DFT results

Al2 Ga2 In4 S3 Se5 (Pm, no. 6) was studied in HSE06@PBE, where its calculated band gap Eg equals 1.6 eV.

Within PBEsol, the (0001) surface of SnO2 (P3121) (6.3 Å film) is found to have a calculated band gap Eg of 1.5 eV. Experiment gives SnO2 (P42/mnm) a band gap of 3.6 eV (n-type).

A (001)-oriented surface of B1 ZrN (thickness t = 6.9 Å) was studied in LDA, where its calculated band gap Eg equals 0.0 eV. Experimentally, bulk ZrN (NaCl type, Fm-3m) has a band gap of 0 eV (a metal, no gap).

Within HSE06, the (001) surface of wolframite-type ScNbO4 (P2/c) (10.1 Å film) is found to have a calculated band gap Eg of 4.6 eV. Measurements on bulk ScNbO4 (monoclinic wolframite-type, P2/c) find a band gap of 4.8 eV (powder, UV-vis diffuse reflectance).